Simulation summary

Within DFT (PBEsol), GaB2P3 (I-4m2) is found to have a volume per atom of 14.3 A^3/atom.
In experiments on unstrained KAsO2 (Pbcm), the volume is 18.03 Å³/atom (diffraction). KAsO2 (Pbcm) (+2% biaxial strain in the (100) plane) was studied in PW91, where its volume per atom equals 20.0 A^3/atom.
Ge7Sn (P3m1) was studied in GFN1-xTB (tight binding), where its volume per atom equals 25.2 A^3/atom.
GaYBN3 (Cmcm) was studied in SevenNet-0 (machine-learned potential) (remark: doubtful: it includes the strain energy of another functional's geometry), where its E_f equals -0.57 eV per atom.
A nanosheet of P2Se3 was studied in HSEsol, where its ionization potential equals 5.98 eV.
As measured, unstrained AlAs (zincblende, F-43m) has a static permittivity of 10.1 (298 K). B3 AlAs (-1.5% biaxial strain in the (001) plane) was studied in DFT (PBE), where its ε(0) equals 11.4.
anhydrite (CaSO4) (Cmcm) (+1% biaxial strain in the (100) plane, other dimensions held) was studied in optB88-vdW, where its directionally averaged hole effective mass (harmonic mean) equals 3.211 m0, its energy relative to the unstrained structure equals 1.521 meV per atom and its average in-plane stress (tensile positive) equals 1.823 GPa.
Within DFT (PBE), WMoSe2Te2 (Pm) (remark: doubtful: it includes the strain energy of another functional's geometry) is found to have an E_f of -0.27 eV per atom.
Ga3AlP3As (Cm) was studied in HSE06@PBE, where its computed lowest direct band-gap energy E_dir equals 2.101 eV.
Within PBEsol+D3, a nanosheet of Bi2Se3 is found to have an ionization potential of 6.00 eV.
Within optB86b-vdW, AlBN2 (Pmma) is found to have a computed E_g of 2.39 eV.
In the lab, MgGeN2 (Pna21) shows a band gap of 4.28 eV (film, optical transmittance). MgGeN2 (P3m1) (+0.8% uniaxial strain along [0001]) was studied in HSE06 hybrid DFT, where its computed lowest direct band-gap energy E_dir equals 1.200 eV.